Cl6 Mn1 Ni1 (P$\bar{3}$1m, no. 162) by r2SCAN+rVV10 → cell volume per atom 22.4 Å³/atom
CrB-type NbB, uniaxially strained by +1% along [100] by PET-OMAD-S (machine-learned potential) → cell volume per atom 11.3 Å³/atom; vs expt.: unstrained NbB (Cmcm): volume 11.39 Å³/atom (diffraction)
Co2CuAl (P4/mmm) by HSE (remark: doubtful: it relaxed to a cell whose proportions differ from the given one's by over 8%) → cell volume per atom 12.2 Å³/atom
Ag3Rh3Cu6Al4 (Cm) by vdW-DF2 → DOS near E$_F$ (about ±0.4 eV) 0.296 states/eV per atom
Nb3 Si2 (P4/mbm, no. 127) by r²SCAN → crystallographic density D$_x$ 7.016 g cm⁻³, mean nearest-neighbor separation 2.536 Å, a-axis length 6.724 Å, unit-cell parameter c 3.506 Å, average Si-site bond length (9 nearest neighbors) 2.627 Å
Br1 F2 K1 (R$\bar{3}$m, no. 166) by vdW-DF-cx → lowest Γ-point phonon frequency excluding acoustic modes (imaginary reported as negative) 104.6 cm^-1
Ca2CrP3 (P-1), -2% biaxial strain in the (001) plane by HSE → cell volume per atom 19.8 Å³/atom
Al4 Mn3 Pd1 Y2 (P$\bar{4}$m2, no. 115) by GGA-PBEsol → DOS near E$_F$ (about ±0.2 eV) 0.913 states/eV per atom, spin polarization ratio near the Fermi energy -35.01 %, G$_{VRH}$ 31.01 GPa, Hill-averaged Young's modulus 83.00 GPa, C11 98.18 GPa, C12 72.08 GPa